How well do first-principles methods describe rhombohedral Hg?

### C33
| source | value | notes |
|---|---|---|
| experiment | 50.5 GPa | rhombohedral, single crystal, 83 K |
| HSE03 | 16.94 GPa | calculated |
| DFT-PBEsol | 31.16 GPa | calculated |
| DFT-HSE06 | 16.8 GPa | calculated |

### Cohesive energy
| source | value | notes |
|---|---|---|
| experiment | 0.694 eV per atom | solid, at melting point |
| r2SCAN+rVV10 | 0.74 eV/atom | calculated |

### C13
| source | value | notes |
|---|---|---|
| experiment | 30.3 GPa | rhombohedral, single crystal, 83 K, adiabatic |
| HSE03 | 20.72 GPa | calculated |
| DFT-PBEsol | 38.84 GPa | calculated |
| DFT-HSE06 | 21 GPa | calculated |

### Lattice constant c
| source | value | notes |
|---|---|---|
| experiment | 6.684 Å | diffraction |
| experiment | 6.74 Å | hR1, hexagonal axes |
| experiment | 6.71 Å | solid, below melting point |
| experiment | 6.706 Å | solid mercury, hexagonal axes, below melting point |
| DFT-PBEsol | 4.495 Å | calculated |

### C11
| source | value | notes |
|---|---|---|
| experiment | 36 GPa | trigonal, single crystal, solid mercury |
| DFT-HSE06 | 30.08 GPa | calculated |
| HSE03 | 29.6 GPa | calculated |
| DFT-PBEsol | 58.56 GPa | calculated |

### C44
| source | value | notes |
|---|---|---|
| experiment | 12.9 GPa | rhombohedral, single crystal, 83 K |
| HSE03 | 9.56 GPa | calculated |
| DFT-HSE06 | 9.67 GPa | calculated |